DFT results

| Crystal | Space group | lab value | Method | Remark | Result |
|---|---|---|---|---|---|
| SrZrSb$_2$ | R$\bar{3}$m | - | r2SCAN+rVV10 | - | mean atoms-in-molecules (AIM) basin volume for Sr 20.1 Å³; mean atoms-in-molecules (AIM) basin volume for Zr 16.6 Å³; mean atoms-in-molecules (AIM) basin volume for Sb 41.6 Å³ |
| CsRbNaBP2 | C2/m | - | hybrid DFT (HSE06) | - | calculated bandgap 2.44 eV |
| Ba$_2$Pd$_3$PtGa$_4$ | P$\bar{4}$m2 | - | DFT (r2SCAN) | - | imaginary part of the interband dielectric function at 3 eV 6.3; imaginary part of the interband dielectric function at 5 eV 4.9 |
| Sr$_2$P | R$\bar{3}$m | - | r2SCAN+rVV10 | - | imaginary part of the interband dielectric function at 0.5 eV 5.4; imaginary part of the interband dielectric function at 0.75 eV 4.3; imaginary part of the interband dielectric function at 1 eV 3.9; imaginary part of the interband dielectric function at 1.25 eV 4.4; imaginary part of the interband dielectric function at 1.5 eV 3.7; imaginary part of the interband dielectric function at 2 eV 2.6 |
| Pa$_2$H$_2$SeS | P$\bar{3}$m1 | - | DFT (r2SCAN) | - | enthalpy of formation -1.24 eV per atom |
| Ag$_2$CuSiTe$_4$ | I$\bar{4}$ | - | r2SCAN+rVV10 | metallic, and in good metals electrons carry most of the heat | Pugh's ratio B/G 4.88; longitudinal elastic wave velocity (v$_l$) 3.39 km s⁻¹; speed of sound (transverse waves) 1.36 km s⁻¹; Debye sound velocity v$_D$ 1.54 km s⁻¹; Debye temperature (Θ$_D$) 151 K; κ$_{min}$ 0.37 W/(m K) |
| LiFe(AsO$_4$)(OH) | P$\bar{1}$ | - | hybrid DFT (HSE06) | - | calculated bandgap 4.05 eV |
| Y$_6$Ge$_2$C | P2$_1$/c | - | DFT (r2SCAN) | - | mean atoms-in-molecules (AIM) basin volume for Y 21.8 Å³; mean atoms-in-molecules (AIM) basin volume for Ge 38.2 Å³; mean atoms-in-molecules (AIM) basin volume for C 20.9 Å³ |
| rhombohedral Ag6 F12 U1 | #148 | - | DFT (r2SCAN) | - | mean atoms-in-molecules (AIM) basin volume for Ag 19.7 Å³; mean atoms-in-molecules (AIM) basin volume for U 15.6 Å³; mean atoms-in-molecules (AIM) basin volume for F 14.6 Å³ |
| Mg$_8$Zn$_2$Ga$_3$ | Cmmm | - | DFT (r2SCAN) | - | Bader partial charge averaged over Mg sites 1.44 e; Bader partial charge averaged over Zn sites -2.58 e; Bader partial charge averaged over Ga sites -2.11 e |
| NpC | R-3m | - | DFT (r2SCAN) | - | ρλ along the worst axis 16.2 ×10⁻¹⁶ Ω m²; charge-current spin polarization P$_j$ 1 % |
| Fe$_2$CrTi$_3$(PO$_4$)$_6$ | P1 | - | r2SCAN+U | - | Pugh's ratio B/G 2.70; longitudinal elastic wave velocity (v$_l$) 7.98 km s⁻¹; speed of sound (transverse waves) 3.98 km s⁻¹; Debye sound velocity v$_D$ 4.46 km s⁻¹; Debye temperature (Θ$_D$) 577 K; κ$_{min}$ 1.7 W/(m K) |
| Cr$_2$SeS$_2$ | Immm | - | DFT (r2SCAN) | - | bulk modulus K 80 GPa |
| Fr$_2$AgBr$_5$ | I4mm | - | r2SCAN+rVV10 shifted to the HSE06 gap | - | n$_{⊥c}$ (λ = 589 nm) 1.33; index of refraction along c at a wavelength of 589 nm 1.21 |
| double perovskite La$_2$ZnTiO$_6$ | - | volume 12.33 Å³/atom (diffraction) | DFT (r2SCAN) | - | mean atomic volume 12.4 Å³ per atom |
| LaNi$_4$Ga | Cmmm | - | DFT (r2SCAN) | - | enthalpy of formation -0.41 eV per atom |